First-principles data

DFT (LDA) gives CrTiCN (Cm, no. 8) ((001)-plane biaxial strain: -2.4%) a DOS within ~0.4 eV of EF of 0.631 states/eV per atom and a highest spin moment of any atom of 1.010 μ_B.

DFT (r2SCAN) predicts that bcc gold has a mean Fermi speed of 14.63 10⁵ m/s, an elastic modulus C11 of 143.5 GPa, an elastic modulus C12 of 153.4 GPa and an elastic modulus C44 of 54.59 GPa.

DFT (r2SCAN) predicts that niobium-germanium (Nb3Ge) (Pm-3m, no. 221) has a DOS within ~0.2 eV of EF of 0.856 states/eV per atom.

PET-OMat-S+D3(BJ) (machine-learned potential) predicts that InGaSeTe (P3m1) (+1.5% shear strain between [0001] and [11-20]) has an energy relative to the unstrained structure of 0.160 meV/atom and a shear stress component of 0.130 GPa.

Measurements on LaNi5 (P6/mmm) find a volume of 14.42 Å³/atom (diffraction). SevenNet-l3i5 (machine-learned potential) predicts that CaCu5-type lanthanum pentanickel has a volume per atom of 14.2 Å³ per atom.

GFN1-xTB (tight binding) predicts that CuPt-ordered GaP0.5As0.5 (fixed Al2PAs cell) (remark: without LO-TO splitting) has a highest phonon wavenumber at q = 0 (without LO–TO splitting) of 347 1/cm.

DFT-PBEsol predicts that PbBi2TiO6 (R3) (-1% biaxial strain in the (0001) plane) (remark: doubtful) has an average electron effective mass of 0.99 m_0.

PET-OMAD-S (machine-learned potential) gives HfSn3C4 (P-43m, no. 215) a formation energy of 0.56 eV atom⁻¹.

DFT-PBE gives Al3BN4 (P-43m) (+3.6% biaxial strain in the (001) plane) a directionally averaged hole effective mass (harmonic mean) of 0.765 m_0.

PET-OMat-S+D3(BJ) (machine-learned potential) gives ordered CdSe0.25Te0.75 (Pmm2, no. 25) ((100)-plane biaxial strain: -4.5%) an energy relative to the unstrained structure of 25.47 meV/atom and a mean in-plane stress (negative in compression) of -2.653 GPa.

RPBE predicts that dimolybdenum nitride (Mo2N) (R-3m, no. 166) has a DOS within ~0.2 eV of EF of 0.563 states/eV per atom and a mean Fermi speed of 4.117 10⁵ m/s.

DFT (r2SCAN) predicts that β-brass (CuZn) (Pm-3m) (-3.6% biaxial strain in the (110) plane, other dimensions held) has a mean distance to the closest neighbouring atom of 2.440 angstrom, a minimum first-shell coordination distance d_min of Cu of 2.440 angstrom and a longest Cu–neighbour distance in the first coordination sphere of 2.501 angstrom.

When HfAl3 (I4/mmm) at ambient pressure is measured, the band gap is 0 eV (metallic, no gap). DFT (r2SCAN) predicts that D023 hafnium trialuminide (under 2.5 GPa pressure) has a computed Eg of 0.00 eV.

DFT-PBEsol gives AlGaP2 (P-4m2) (P-4m2 order with 67% unlike pairs) a volume per atom of 20.4 Å³ per atom.

PET-OMAD-S (machine-learned potential) predicts that NaCl-type lanthanum monoselenide has a GH of 18.33 GPa, a VRH-averaged elastic modulus E of 51.32 GPa, an elastic modulus C11 of 181.1 GPa, an elastic modulus C12 of 37.79 GPa and an elastic modulus C44 of 3.62 GPa.

DFT (LDA) gives ordered Cd0.5Zn0.5Ge2O5 (Amm2, no. 38) ((001)-plane biaxial strain: -0.8%) an average electron effective mass of 0.22 m_0.

PET-OMat-S (machine-learned potential) predicts that Pd2Co7Sn3 (P3m1, no. 156) has a lowest optical phonon frequency at Γ (imaginary shown as negative) of 34.97 1/cm.

DFT-PBEsol gives Hf2ZrTiO8 (P-42m) (-1.2% biaxial strain in the (001) plane) (remark: doubtful) a directionally averaged hole effective mass (harmonic mean) of 2.397 m_0.

Experimentally, BaSeO4 (Pnma) has a formation enthalpy of -280 kcal/mol (298 K). SevenNet-l3i5 (machine-learned potential) gives barium selenate (BaSeO4) (F-43m, no. 216) a formation energy of -1.50 eV atom⁻¹.

revPBE gives titanium orthosilicate (TiSiO4) (Cmmm, no. 65) (remark: without LO-TO splitting) a highest phonon wavenumber at q = 0 (without LO–TO splitting) of 820 1/cm.

DFT (LDA) predicts that Li4Ga4SSe7 (P3m1) (on the lattice of In4Ga4SSe7) (remark: doubtful: the gap is so narrow that the bands may be crossed or inverted) has a computed minimum direct energy gap of 0.022 eV.

DFT (r2SCAN) predicts that Ru7Ni3 (Amm2) (-1.6% biaxial strain in the (100) plane) has a DOS within ~0.2 eV of EF of 1.002 states/eV per atom, an energy relative to the unstrained structure of 13.25 meV/atom and a mean in-plane stress (negative in compression) of -10.67 GPa.

RPBE predicts that ScInO3 (C2/m, no. 12) (fixed ScGaO3 cell) (remark: doubtful) has a directionally averaged hole effective mass (harmonic mean) of 1.094 m_0.

PET-OMat-S (machine-learned potential) predicts that ordered In0.5Ga0.5As (P3m1, no. 156) ((10-10)-plane biaxial strain: -1%) (remark: without LO-TO splitting) has a highest phonon wavenumber at q = 0 (without LO–TO splitting) of 235 1/cm.